compound; space group; case; functional; volume [Å³ per atom]; expt.
SiGe; P-3m1; +2.4% uniaxial strain along [0001]; GFN1-xTB (tight binding); 23.4; -
face-centered cubic Ag; -; -1% biaxial strain in the (001) plane; SCC-DFTB (tight binding); 19.3; unstrained Ag (Fm-3m): volume = 16.87 Å³/atom (diffraction)
ScCo2Si2; I4/mmm; -; LDA; 12.9; -
B1 ZnO; -; -; PBEsol+D3(BJ); 9.5; ZnO (P63mc): volume = 11.90 Å³/atom (293 K, diffraction)
AlInP2; P3m1; -1.5% biaxial strain in the (0001) plane; GFN1-xTB (tight binding); 23.3; -
half-Heusler PdScSb; F-43m; at 3 GPa; LDA; 19.7; -
rhombohedral GeTe; -; +1% biaxial strain in the (0001) plane; PET-OMAD-S (machine-learned potential); 26.3; unstrained GeTe (Fm-3m): volume = 27.16 Å³/atom (diffraction)
zinc-blende GaAs; F-43m; at 0.5 GPa; PET-OMat-S+D3(BJ) (machine-learned potential); 22.8; GaAs (F-43m) at ambient pressure: volume = 22.59 Å³/atom (diffraction)
bcc W; -; -; PBE; 16.1; volume = 15.85 Å³/atom (diffraction)
bct In; -; +1% biaxial strain in the (110) plane; PBE; 28.1; unstrained In (I4/mmm): volume = 25.49 Å³/atom (diffraction)
zinc-blende AlAs; F-43m; -2% uniaxial strain along [111]; GFN1-xTB (tight binding); 21.5; unstrained AlAs (F-43m): volume = 22.67 Å³/atom (diffraction)
GaBNP; P3m1; -; PBEsol; 11.7; -
VTaCN; P-6m2; -; SevenNet-0 (machine-learned potential); 11.6; -
rock-salt LaTe; -; -3% biaxial strain in the (111) plane; MACE-MPA-0 (machine-learned potential); 33.5; unstrained LaTe (Fm-3m): volume = 33.11 Å³/atom (diffraction)
LiAg; P4/mmm; 3 + 3 superlattice; PBE; 17.7; LiAg (Pm-3m): volume = 15.90 Å³/atom (diffraction)
delafossite RhCuO2; -; -; PBEsol; 11.7; volume = 11.71 Å³/atom (diffraction)